Simulation summary

PBEsol predicts that cubic MgNi2Sn (space group Fm-3m) has an elastic constant C44 of 88.70 GPa, a Poisson's ratio (Hill average) of 0.318, a longitudinal speed of sound in a polycrystal of 5.134 km/s, a transverse speed of sound in a polycrystal of 2.652 km/s and an elastic Debye temperature of 365.6 K.
PBEsol gives tetragonal PtAg (space group P4/mmm) (constrained to the PtZn lattice) an elastic constant C44 of 180.8 GPa, a Drude plasma energy (mean over directions) of 7.341 eV, a Drude plasma energy (in the basal plane) of 7.349 eV, a Drude plasma energy (along c) of 7.326 eV, a resistivity times mean free path, ρλ (mean over directions) of 7.165 10⁻¹⁶ Ω m² and a resistivity times mean free path, ρλ (in the basal plane) of 6.765 10⁻¹⁶ Ω m².
PET-OMAD-S (machine-learned potential) predicts that tetragonal AlIn2P2As (space group I-4m2) has an elastic constant C44 of 39.92 GPa, a Poisson's ratio (Hill average) of 0.300, a Vickers hardness (empirical estimate) of 4.623 GPa, a longitudinal speed of sound in a polycrystal of 4.906 km/s, a transverse speed of sound in a polycrystal of 2.622 km/s and an elastic Debye temperature of 300.4 K.
PET-MAD-S 1.6 (machine-learned potential) gives tetragonal VMoC (space group I-4m2) an elastic constant C44 of 88.61 GPa, a Poisson's ratio (Hill average) of 0.297, a longitudinal speed of sound in a polycrystal of 6.768 km/s, a transverse speed of sound in a polycrystal of 3.636 km/s and an elastic Debye temperature of 530.0 K.
PET-OMat-S (machine-learned potential) gives GaAlBP3 (space group P3m1) an elastic constant C44 of 50.99 GPa, a Poisson's ratio (Hill average) of 0.248, a Vickers hardness (empirical estimate) of 8.676 GPa, a longitudinal speed of sound in a polycrystal of 7.398 km/s, a transverse speed of sound in a polycrystal of 4.285 km/s and an elastic Debye temperature of 543.0 K.
PBEsol predicts that L12 ZrAl3 (space group Pm-3m) has an elastic constant C44 of 79.86 GPa, a Poisson's ratio (Hill average) of 0.232, a longitudinal speed of sound in a polycrystal of 6.939 km/s, a transverse speed of sound in a polycrystal of 4.098 km/s and an elastic Debye temperature of 527.3 K. In the lab, ZrAl3 (I4/mmm) shows a Poisson's ratio of 0.19 (single crystal) and a Debye temperature of 575 K (from elastic constants, from measured room-temperature elastic constants).
EAM (force field) gives NiAg (space group I41/amd) an elastic constant C44 of 49.87 GPa and a Poisson's ratio (Hill average) of 0.403.
PET-OMAD-S (machine-learned potential) predicts that tetragonal TiHfCN (space group P4/mmm) has an elastic constant C44 of 141.9 GPa, a Poisson's ratio (Hill average) of 0.218, a longitudinal speed of sound in a polycrystal of 7.076 km/s, a transverse speed of sound in a polycrystal of 4.250 km/s and an elastic Debye temperature of 634.4 K. Experiment gives TiHfCN (alloy, Fm-3m) a Poisson's ratio of 0.21 (sound velocity).
PET-OMat-S (machine-learned potential) predicts that Ga2AlP2Sb (space group I-4m2) has an elastic constant C44 of 47.22 GPa, a Poisson's ratio (Hill average) of 0.256, a Vickers hardness (empirical estimate) of 5.648 GPa, a longitudinal speed of sound in a polycrystal of 5.276 km/s, a transverse speed of sound in a polycrystal of 3.021 km/s and an elastic Debye temperature of 348.2 K.
PET-OMAD-S (machine-learned potential) gives wurtzite aluminum nitride (space group P63mc) an elastic constant C44 of 104.1 GPa, a highest zone-centre vibration of the computed cell of 713.8 cm⁻¹, a Poisson's ratio (Hill average) of 0.248, a longitudinal speed of sound in a polycrystal of 10.36 km/s, a transverse speed of sound in a polycrystal of 6.000 km/s and an elastic Debye temperature of 906.5 K. Measurements on it find a C44 of 118 GPa, a Poisson's ratio of 0.25 (hexagonal, ceramic), a longitudinal speed of sound of 10.45 km/s (ceramic, sintered, 1-2% porosity, typical value), a transverse speed of sound of 6333 m/s (wurtzite) and a Debye temperature of 967 K (from elastic constants, from the measured elastic constants of Gerlich).
PBEsol gives B2 RuAl (space group Pm-3m) an elastic constant C44 of 136.7 GPa, a Drude plasma energy (mean over directions) of 7.858 eV, a resistivity times mean free path, ρλ (mean over directions) of 5.536 10⁻¹⁶ Ω m², a Poisson's ratio (Hill average) of 0.275, a longitudinal speed of sound in a polycrystal of 6.821 km/s and a transverse speed of sound in a polycrystal of 3.798 km/s. Experiment gives it a Poisson's ratio of 0.28 (polycrystal, experimental column of Table 8).
PBE predicts that c-boron phosphide (external pressure of 20 GPa) has an elastic constant C44 of 218.9 GPa, a Poisson's ratio (Hill average) of 0.186, a longitudinal speed of sound in a polycrystal of 12.12 km/s, a transverse speed of sound in a polycrystal of 7.523 km/s and an elastic Debye temperature of 1124 K. As measured, BP (F-43m) at ambient pressure has a C44 of 190 GPa (single crystal, picosecond interferometry at room temperature), a Poisson's ratio of 0.19 and a Debye temperature of 985 K.
LDA gives tetragonal CsO2 (space group I4/mmm) an elastic constant C44 of -5.49 GPa.
PET-OMAD-S (machine-learned potential) predicts that tetragonal ordered Ga0.5Al0.5N (space group P-4m2) has an elastic constant C44 of 151.1 GPa, a Poisson's ratio (Hill average) of 0.262, a Vickers hardness (empirical estimate) of 16.03 GPa, a longitudinal speed of sound in a polycrystal of 8.332 km/s, a transverse speed of sound in a polycrystal of 4.734 km/s and an elastic Debye temperature of 706.0 K.
PBE gives cubic RhAl3 (space group Pm-3m) an elastic constant C44 of 41.08 GPa, a Poisson's ratio (Hill average) of 0.354, a longitudinal speed of sound in a polycrystal of 6.110 km/s, a transverse speed of sound in a polycrystal of 2.904 km/s and an elastic Debye temperature of 398.5 K.
PET-OMAD-S (machine-learned potential) gives rhombohedral Ni3Pb2O2 (space group R-3m) an elastic constant C44 of 41.34 GPa, a Poisson's ratio (Hill average) of 0.276, a longitudinal speed of sound in a polycrystal of 3.475 km/s, a transverse speed of sound in a polycrystal of 1.932 km/s and an elastic Debye temperature of 256.7 K.
LDA gives cubic AuAgCd2 (space group Fm-3m) an elastic constant C44 of 60.59 GPa and a Poisson's ratio (Hill average) of 0.427.
PET-OMAD-S (machine-learned potential) gives tetragonal MgAlSi (space group P4/nmm) an elastic constant C44 of 11.65 GPa, a Poisson's ratio (Hill average) of 0.356, a longitudinal speed of sound in a polycrystal of 5.906 km/s, a transverse speed of sound in a polycrystal of 2.795 km/s and an elastic Debye temperature of 358.7 K.
PBEsol gives rock-salt TaC (space group Fm-3m) (at 2 GPa) an elastic constant C44 of 183.6 GPa, a Poisson's ratio (Hill average) of 0.232, a longitudinal speed of sound in a polycrystal of 6.718 km/s, a transverse speed of sound in a polycrystal of 3.969 km/s and an elastic Debye temperature of 590.9 K. Measurements on TaC (B1, Fm-3m) at ambient pressure find a C44 of 190 GPa (single crystal, neutron data). Measurements on TaC (NaCl type, Fm-3m) at ambient pressure find a Debye temperature of 459 K (298 K, diffraction, X-ray Debye-Waller factors). Measurements on TaC (face centered cubic, Fm-3m) at ambient pressure find a Poisson's ratio of 0.24.
PET-OMAD-S+D3(BJ) (machine-learned potential) gives trigonal zinc silicon nitride (space group P3m1) an elastic constant C44 of 71.07 GPa, a Poisson's ratio (Hill average) of 0.287, a longitudinal speed of sound in a polycrystal of 8.033 km/s, a transverse speed of sound in a polycrystal of 4.387 km/s and an elastic Debye temperature of 670.5 K.
PET-MAD-S 1.6 (machine-learned potential) predicts that tetragonal ZrTiHf2N4 (space group I-4m2) has an elastic constant C44 of 96.17 GPa, a Poisson's ratio (Hill average) of 0.251, a longitudinal speed of sound in a polycrystal of 6.325 km/s, a transverse speed of sound in a polycrystal of 3.646 km/s and an elastic Debye temperature of 536.7 K.
PBEsol predicts that trigonal ordered Sn0.25Si0.75 (space group P3m1) ((0001) plane strained biaxially by +1%) has an elastic constant C44 of 35.30 GPa, an energy relative to the unstrained cell of 2.407 meV/atom, a mean in-plane stress, positive in tension of 1.593 GPa, a Poisson's ratio (Hill average) of 0.252, a longitudinal speed of sound in a polycrystal of 5.860 km/s and a transverse speed of sound in a polycrystal of 3.376 km/s.
PBEsol gives rhombohedral SnGeSSe (space group R3m) ((0001) plane strained biaxially by -1.5%) an elastic constant C44 of 47.63 GPa, an energy relative to the unstrained cell of 3.064 meV/atom, a mean in-plane stress, positive in tension of -1.401 GPa, a Poisson's ratio (Hill average) of 0.235, a longitudinal speed of sound in a polycrystal of 4.079 km/s and a transverse speed of sound in a polycrystal of 2.402 km/s.
PBEsol gives cubic LiMgPdSn (space group F-43m) an elastic constant C44 of 69.85 GPa, a Poisson's ratio (Hill average) of 0.286, a longitudinal speed of sound in a polycrystal of 4.658 km/s, a transverse speed of sound in a polycrystal of 2.549 km/s and an elastic Debye temperature of 331.8 K.
MACE-MPA-0 (machine-learned potential) predicts that NbCoCuAl (space group P4mm) has an elastic constant C44 of 96.80 GPa, a Poisson's ratio (Hill average) of 0.299, a longitudinal speed of sound in a polycrystal of 5.914 km/s, a transverse speed of sound in a polycrystal of 3.164 km/s and an elastic Debye temperature of 442.9 K.
optB86b-vdW gives CsCl-type PdCa (space group Pm-3m) an elastic constant C44 of 29.99 GPa, a Drude plasma energy (mean over directions) of 4.636 eV, a resistivity times mean free path, ρλ (mean over directions) of 17.02 10⁻¹⁶ Ω m², a Poisson's ratio (Hill average) of 0.339, a longitudinal speed of sound in a polycrystal of 4.001 km/s and a transverse speed of sound in a polycrystal of 1.975 km/s.
LDA gives cubic ZrNi2Ga (space group Fm-3m) (constrained to the TiNi2Ga lattice) an elastic constant C44 of 68.13 GPa, a largest spin moment on one atom of 0.000 μB, a Poisson's ratio (Hill average) of 0.408, a longitudinal speed of sound in a polycrystal of 6.216 km/s, a transverse speed of sound in a polycrystal of 2.455 km/s and an elastic Debye temperature of 362.5 K. When unstrained ZrNi2Ga (Heusler, Fm-3m) is measured, the Debye temperature is 300 K (calorimetric, low-temperature specific heat).
PBEsol predicts that half-Heusler MgCuBi has an elastic constant C44 of 36.23 GPa, a Poisson's ratio (Hill average) of 0.283, a longitudinal speed of sound in a polycrystal of 3.736 km/s, a transverse speed of sound in a polycrystal of 2.055 km/s and an elastic Debye temperature of 246.3 K.
PET-OMAD-S (machine-learned potential) gives rhombohedral Ba2AsCl (space group R-3m) an elastic constant C44 of 18.17 GPa, a Poisson's ratio (Hill average) of 0.253, a longitudinal speed of sound in a polycrystal of 3.242 km/s, a transverse speed of sound in a polycrystal of 1.863 km/s and an elastic Debye temperature of 187.6 K.
PET-OMAD-S (machine-learned potential) gives trigonal SrGaSiH (space group P3m1) an elastic constant C44 of 41.45 GPa, a Poisson's ratio (Hill average) of 0.202, a longitudinal speed of sound in a polycrystal of 4.921 km/s, a transverse speed of sound in a polycrystal of 3.007 km/s and an elastic Debye temperature of 376.9 K.
AM05 predicts that B2 ZrRu has an elastic constant C44 of 69.95 GPa, a Drude plasma energy (mean over directions) of 4.974 eV, a resistivity times mean free path, ρλ (mean over directions) of 15.66 10⁻¹⁶ Ω m², a Poisson's ratio (Hill average) of 0.308, a longitudinal speed of sound in a polycrystal of 5.761 km/s and a transverse speed of sound in a polycrystal of 3.032 km/s.
LDA gives cubic TiCu2Al (space group Fm-3m) an elastic constant C44 of 113.8 GPa, a Poisson's ratio (Hill average) of 0.317, a longitudinal speed of sound in a polycrystal of 6.203 km/s, a transverse speed of sound in a polycrystal of 3.212 km/s and an elastic Debye temperature of 457.3 K.